{"formula": "Y4MnFe3O12", "sg": "P21/c", "xc": "r²SCAN", "site magnetic moment (max.) [μB]": 3.80, "magnetization [T]": 0.21, "energy gain of the FM state over the most stable alternative spin configuration [meV per magnetic atom]": -190}
{"formula": "Na2Cu2Si4O11", "sg": "P-1, triclinic", "xc": "GGA-PBE", "site magnetic moment (max.) [μB]": 0.61, "magnetization [T]": 0.00, "energy gain of the FM state over the most stable alternative spin configuration [meV per magnetic atom]": -34}
{"formula": "BaNbN2", "sg": "P4/nmm, tetragonal", "xc": "r²SCAN", "site magnetic moment (max.) [μB]": 0.07, "magnetization [T]": 0.06, "absolute value of the spin polarization at E_F [%]": 19, "energy gain of the FM state over the most stable alternative spin configuration [meV per magnetic atom]": 1}
{"formula": "KRuO3", "sg": "P6_3/mmc, hexagonal", "xc": "r²SCANh", "site magnetic moment (max.) [μB]": 1.40, "magnetization [T]": 0.00}
{"formula": "NaFe2GeN", "sg": "Cmcm, orthorhombic", "xc": "r²SCAN", "site magnetic moment (max.) [μB]": 2.17, "magnetization [T]": 0.00, "absolute value of the spin polarization at E_F [%]": 0.0, "energy gain of the FM state over the most stable alternative spin configuration [meV per magnetic atom]": -232}
{"formula": "BaMnFeAs2", "sg": "I-4m2, tetragonal", "xc": "GGA-PBEsol", "site magnetic moment (max.) [μB]": 2.64, "magnetization [T]": 0.14, "absolute value of the spin polarization at E_F [%]": 40}
{"formula": "Ca2MnO4", "sg": "Cmce, orthorhombic", "xc": "r²SCAN", "site magnetic moment (max.) [μB]": 2.38, "magnetization [T]": 0.00, "energy gain of the FM state over the most stable alternative spin configuration [meV per magnetic atom]": -48, "experiment": "Ca2MnO4 (K2NiF4 type): ordered moment = 2 μB (for Mn, neutron diffraction)"}
{"formula": "KMnCrTe2", "sg": "I-4m2, tetragonal", "xc": "r²SCAN+rVV10", "site magnetic moment (max.) [μB]": 4.13, "magnetization [T]": 0.00, "energy gain of the FM state over the most stable alternative spin configuration [meV per magnetic atom]": -459}
{"formula": "Fe2CrO4", "sg": "Imma, orthorhombic", "xc": "r²SCAN+U", "site magnetic moment (max.) [μB]": 3.72, "magnetization [T]": 0.31, "energy gain of the FM state over the most stable alternative spin configuration [meV per magnetic atom]": -144, "experiment": "Fe2CrO4 (spinel, Fd-3m): saturation moment per atom = 0.343 μB"}
{"formula": "Rb2CoTe2", "sg": "Ibam", "xc": "r²SCAN+rVV10", "site magnetic moment (max.) [μB]": 2.29, "magnetization [T]": 0.00}
{"formula": "AgTiF6", "sg": "C2, monoclinic", "xc": "r²SCAN+U", "remark": "the magnetic order is undecided", "site magnetic moment (max.) [μB]": 0.52, "magnetization [T]": 0.10, "absolute value of the spin polarization at E_F [%]": 100, "energy gain of the FM state over the most stable alternative spin configuration [meV per magnetic atom]": 0.0}
{"formula": "TlPdBr3", "sg": "Pbam, orthorhombic", "xc": "r²SCAN+rVV10", "site magnetic moment (max.) [μB]": 0.66, "magnetization [T]": 0.00, "energy gain of the FM state over the most stable alternative spin configuration [meV per magnetic atom]": -42.1}
{"formula": "Cs2Eu2OTe2", "sg": "I4/mmm, tetragonal", "xc": "r²SCAN+rVV10", "remark": "the magnetic order is undecided", "site magnetic moment (max.) [μB]": 6.71, "magnetization [T]": 0.68, "absolute value of the spin polarization at E_F [%]": 99, "energy gain of the FM state over the most stable alternative spin configuration [meV per magnetic atom]": 0.0}
{"formula": "Fe2ZrF10", "sg": "P-6m2, hexagonal", "xc": "r²SCAN", "site magnetic moment (max.) [μB]": 4.02, "magnetization [T]": 0.00, "energy gain of the FM state over the most stable alternative spin configuration [meV per magnetic atom]": -120}
{"formula": "CuFe4S4", "sg": "Pmmn, orthorhombic", "xc": "r²SCAN+rVV10", "site magnetic moment (max.) [μB]": 3.00, "magnetization [T]": 0.00, "energy gain of the FM state over the most stable alternative spin configuration [meV per magnetic atom]": -184}
{"formula": "EuGdAlO4", "sg": "I4mm", "xc": "GGA-PBE", "site magnetic moment (max.) [μB]": 6.67, "magnetization [T]": 0.00}
{"formula": "Fe7Rh", "sg": "P4/mmm, tetragonal", "xc": "r²SCAN", "site magnetic moment (max.) [μB]": 2.96, "magnetization [T]": 2.40, "absolute value of the spin polarization at E_F [%]": 63, "energy gain of the FM state over the most stable alternative spin configuration [meV per magnetic atom]": 110}
{"formula": "Cr2MnB3", "sg": "Cmcm, orthorhombic", "xc": "r²SCAN", "remark": "the magnetic order is undecided", "site magnetic moment (max.) [μB]": 2.26, "magnetization [T]": 0.10, "absolute value of the spin polarization at E_F [%]": 10, "energy gain of the FM state over the most stable alternative spin configuration [meV per magnetic atom]": -30}
{"formula": "ScTi2Co4Sn", "sg": "I4/mmm", "xc": "r²SCAN", "remark": "the magnetic order is undecided", "site magnetic moment (max.) [μB]": 1.32, "magnetization [T]": 0.00, "absolute value of the spin polarization at E_F [%]": 0.0, "energy gain of the FM state over the most stable alternative spin configuration [meV per magnetic atom]": -0.7}
{"formula": "MoNi7", "sg": "Fm-3m, cubic", "xc": "GGA-PBE", "site magnetic moment (max.) [μB]": 0.74, "magnetization [T]": 0.21, "absolute value of the spin polarization at E_F [%]": 26, "energy gain of the FM state over the most stable alternative spin configuration [meV per magnetic atom]": 20}
{"formula": "ZrTeI", "sg": "R-3m", "xc": "r²SCAN+rVV10", "site magnetic moment (max.) [μB]": 0.46, "magnetization [T]": 0.11, "absolute value of the spin polarization at E_F [%]": 68, "energy gain of the FM state over the most stable alternative spin configuration [meV per magnetic atom]": 0.0}
{"formula": "NpCoGa5", "sg": "P4/mmm, tetragonal", "xc": "GGA-PBEsol", "site magnetic moment (max.) [μB]": 3.32, "magnetization [T]": 0.00, "absolute value of the spin polarization at E_F [%]": 0.0, "energy gain of the FM state over the most stable alternative spin configuration [meV per magnetic atom]": -260}
{"formula": "FeRh3N", "sg": "P4/mmm, tetragonal", "xc": "GGA-PBE", "site magnetic moment (max.) [μB]": 2.54, "magnetization [T]": 0.00, "absolute value of the spin polarization at E_F [%]": 0.0, "energy gain of the FM state over the most stable alternative spin configuration [meV per magnetic atom]": -38}
{"formula": "infinite-layer LaNiO2", "xc": "r²SCAN+U", "site magnetic moment (max.) [μB]": 1.07, "magnetization [T]": 0.00, "absolute value of the spin polarization at E_F [%]": 0.0, "energy gain of the FM state over the most stable alternative spin configuration [meV per magnetic atom]": -50}
{"formula": "Co3Pt2O6(OH)4", "sg": "P-1, triclinic", "xc": "r²SCAN", "site magnetic moment (max.) [μB]": 2.53, "magnetization [T]": 0.00, "energy gain of the FM state over the most stable alternative spin configuration [meV per magnetic atom]": -2}
{"formula": "Sr2MnReO6", "sg": "I4/mmm, tetragonal", "xc": "r²SCAN", "site magnetic moment (max.) [μB]": 3.17, "magnetization [T]": 0.21, "absolute value of the spin polarization at E_F [%]": 77, "energy gain of the FM state over the most stable alternative spin configuration [meV per magnetic atom]": 50.2, "experiment": "Sr2MnReO6 (double perovskite, P21/c): saturation moment per atom = 0.28 μB (4.2 K, at 5 T)"}
{"formula": "LiFeF3", "sg": "P-1", "xc": "GGA-PBE", "site magnetic moment (max.) [μB]": 3.42, "magnetization [T]": 0.00, "energy gain of the FM state over the most stable alternative spin configuration [meV per magnetic atom]": 0.0}
{"formula": "FeGa2O4", "sg": "P2_1/m, monoclinic", "xc": "r²SCAN+U", "site magnetic moment (max.) [μB]": 3.33, "magnetization [T]": 0.00, "energy gain of the FM state over the most stable alternative spin configuration [meV per magnetic atom]": -52}
{"formula": "BaCe3O4Cl4", "sg": "P4mm, tetragonal", "xc": "r²SCAN+D3", "site magnetic moment (max.) [μB]": 0.70, "magnetization [T]": 0.10, "absolute value of the spin polarization at E_F [%]": 100, "energy gain of the FM state over the most stable alternative spin configuration [meV per magnetic atom]": 1}
{"formula": "CaFeO3", "sg": "R3, rhombohedral", "xc": "r²SCAN", "remark": "the magnetic order is undecided", "site magnetic moment (max.) [μB]": 3.79, "magnetization [T]": 0.00, "energy gain of the FM state over the most stable alternative spin configuration [meV per magnetic atom]": -26, "experiment": "CaFeO3 (Pnma): ordered moment = 3.5 μB (for Fe, the larger of two Fe moments, in a spiral model, at 15 K, by neutron diffraction, on a powder)"}
{"formula": "CaCrO3", "sg": "Pnma, orthorhombic", "xc": "GGA-PBE", "site magnetic moment (max.) [μB]": 1.44, "magnetization [T]": 0.00, "absolute value of the spin polarization at E_F [%]": 0.0, "energy gain of the FM state over the most stable alternative spin configuration [meV per magnetic atom]": -42, "experiment": "ordered moment = 1.2 μB (perovskite, for Cr, quoted experimental value)"}
{"formula": "RbAg2F5", "sg": "Cmmm, orthorhombic", "xc": "r²SCAN", "site magnetic moment (max.) [μB]": 0.40, "magnetization [T]": 0.00, "energy gain of the FM state over the most stable alternative spin configuration [meV per magnetic atom]": -54}